We ran DFT (PBE) on trigonal Al3BP3Sb [P3m1] (using the Ga3BP3Sb cell parameters) and found that its density of states within about 0.2 eV of the Fermi energy is 0.150 states/eV per atom.

We ran DFT (PBEsol) on rhombohedral YScTe2 [R-3m] and found that its density of states within about 0.2 eV of the Fermi energy is 0.663 states/eV per atom and its average electron speed at the Fermi level is 5.502 10⁵ m/s.

We ran SCAN on FePd3Cu3Al [P-4m2] (remark: doubtful: it includes the strain energy of another functional's geometry) and found that its formation energy from the elements is -0.32 eV/atom.

We ran r2SCAN meta-GGA on orthorhombic Zn5S3SeTe [Imm2] ((001)-plane biaxial strain: -1.5%) and found that its unit-cell edge length a is 3.908 angstrom, its b is 3.909 angstrom, its c is 28.20 angstrom, its calculated density is 4.854 g/cm3, its average distance from each atom to its closest neighbor is 2.389 angstrom and its shortest S nearest-neighbour distance is 2.348 angstrom.

We ran rev-vdW-DF2 on tetragonal Ga4N3Bi [P-4m2] (remark: doubtful: it includes the strain energy of another functional's geometry) and found that its formation energy from the elements is -0.24 eV/atom.

When MoCoB [Pnma] (+1% biaxial strain in the (010) plane, other dimensions held) is calculated with DFT (PBE), the density of states within about 0.4 eV of the Fermi energy is 0.581 states/eV per atom, the strain energy Es is 4.279 meV atom⁻¹ and the average in-plane normal stress (+ tensile, − compressive) is 6.592 GPa.

We ran DFT (PBE) on Mn2PtPd [P4/mmm] (remark: not the ground state) and found that its density of states within about 0.2 eV of the Fermi energy is 0.530 states/eV per atom, its average electron speed at the Fermi level is 5.888 10⁵ m/s, its electron spin polarization in an energy window around EF is -38.18 % and its maximum spin magnetic moment on a single atom is 3.942 μ_B. Experimentally, Mn2PtPd (P4/mmm) has an ordered moment of 4.093 μB (L1_0 (CuAu-I type), Pt/Pd disordered, for Mn, 296 K, neutron powder diffraction).

We ran DFT (PBE) on monoclinic HfTa2C3 [C2/m] and found that its formation energy from the elements is -0.80 eV/atom.